DFT results

Q: What does r2SCAN+rVV10 give for Bi3S4 (C2/m)?
A: The DOS at the Fermi level is 0.29 per eV per atom.

Task: estimate the r2SCAN+rVV10 result for Re2O5(SO4)2 (Pbcm).
Answer: mean atomic volume 12.5 Å³/atom
When it is measured, the volume is 12.70 Å³/atom (153 K, diffraction).

Task: estimate the r2SCAN result for Ba2PdGa5 (Cmcm).
Answer: Ba 5d contribution to N(E_F) in states per eV per Ba atom 0.27, Pd 4d contribution to N(E_F) in states per eV per Pd atom 0.15, Ga 4s contribution to N(E_F) in states per eV per Ga atom 0.033 and Ga 4p contribution to N(E_F) in states per eV per Ga atom 0.29

Q: What does r2SCAN give for Ca3Au3Ga8 (C2/m)?
A: The mean atomic volume is 19.3 Å³/atom.

Q: What does r2SCAN give for BaIrAl2 (Cmcm)?
A: The absolute value of the nuclear quadrupole coupling constant of aluminum is 14.3 MHz and the position of the highest-frequency peak in the aluminum NQR spectrum is 4.30 MHz.

Task: estimate the r2SCAN+U result for CaFeV(P2O7)2 (P1).
Answer: effective density of states in the valence band at 300 K 5.9e+20 cm⁻³, energy separation to the next valence band of the same spin 0.21 eV and absolute energy difference between the majority- and minority-spin VBMs 1.73 eV

Task: estimate the r2SCAN result for VFeCoIr (Pmmm).
Answer: abs. cross section per particle volume (small sphere in water, 400–700 nm) 7.3 μm²/μm³ and abs. cross section per particle volume (small sphere in water, 700–1350 nm) 3.0 μm²/μm³

Q: What does r2SCAN give for Y4GaSe3 (Pm-3m)?
A: The electric field gradient V_zz at Ga is 0.00 ×10²¹ V/m², the electric field gradient V_zz at Se is 4.39 ×10²¹ V/m² and the quadrupole asymmetry parameter for selenium is 0.00.